Computed values

β-Mg<sub>3</sub>As<sub>2</sub> (No. 164) by HSE06 hybrid DFT → calculated minimum direct energy gap 1.568 eV [expt.: Mg3As2 (cubic, Ia-3): band gap = 2.6 eV]
ordered W<sub>0.5</sub>Mo<sub>0.5</sub>Se<sub>2</sub> (No. 164), on the lattice of WMoS4 by r²SCAN+rVV10 → calculated minimum direct energy gap 1.322 eV [expt.: unstrained W0.5Mo0.5Se2 (alloy, P63/mmc): smallest direct gap = 1.6 eV (80 K, reflectance)]
ordered Sn<sub>0.75</sub>Si<sub>0.25</sub>O<sub>2</sub> (No. 47), -2% biaxial strain in the (010) plane by HSEsol → calculated minimum direct energy gap 2.900 eV
Sc<sub>2</sub>AlN<sub>3</sub> (No. 12), -3% uniaxial strain along [100] by DFT (PBE) → calculated minimum direct energy gap 0.985 eV
HfSnSeS<sub>3</sub>, atomically thin sheet, +1.6% uniaxial strain in its plane, at right angles to a shortest lattice vector by revPBE → calculated minimum direct energy gap 0.304 eV
zinc-blende Si<sub>0.5</sub>Ge<sub>0.5</sub> by GW (G0W0 from LDA) → calculated minimum direct energy gap 2.251 eV
ordered WS<sub>1.5</sub>Se<sub>0.5</sub> (No. 8), -1% biaxial strain in the (100) plane by PBE0 → calculated minimum direct energy gap 2.659 eV
ordered Cd<sub>0.5</sub>Hg<sub>0.5</sub>S (No. 160) by DFT (PBE) (remark: doubtful: the gap is so narrow that the bands may be crossed or inverted) → calculated minimum direct energy gap 0.126 eV
ordered In<sub>0.75</sub>Ga<sub>0.25</sub>Te<sub>0.5</sub>Se<sub>0.5</sub> (No. 156), +2.4% biaxial strain in the (0001) plane by HSE06@PBE (remark: doubtful: a single step from semilocal orbitals may not be sound here) → calculated minimum direct energy gap 0.383 eV
Na2HgO2 (I4/mmm), +1.6% biaxial strain in the (001) plane by HSE06@PBE → calculated minimum direct energy gap 3.339 eV
ordered AlSe<sub>0.5</sub>S<sub>0.5</sub> (No. 187) by HSE06 hybrid DFT → calculated minimum direct energy gap 3.201 eV
YInV<sub>2</sub>O<sub>8</sub> (No. 82) by r²SCAN0 → calculated minimum direct energy gap 4.635 eV
SnSSe (No. 164), +1.5% biaxial strain in the (0001) plane by GW (G0W0 from PBE) → calculated minimum direct energy gap 1.450 eV
ordered AlTe<sub>0.25</sub>Se<sub>0.5</sub>S<sub>0.25</sub> (No. 156), +1.5% shear strain between [1-100] and [0001] by PBE+D3(BJ) → calculated minimum direct energy gap 1.241 eV
WSSe (No. 164) by GW (G0W0 from PBE) (remark: doubtful) → calculated minimum direct energy gap 2.175 eV [expt.: WSSe (alloy, P63/mmc): optical gap = 1.77 eV (1 layer, micro-photoluminescence peak)]
4H-GeC, started as P63mc by HSE06 hybrid DFT → calculated minimum direct energy gap 4.241 eV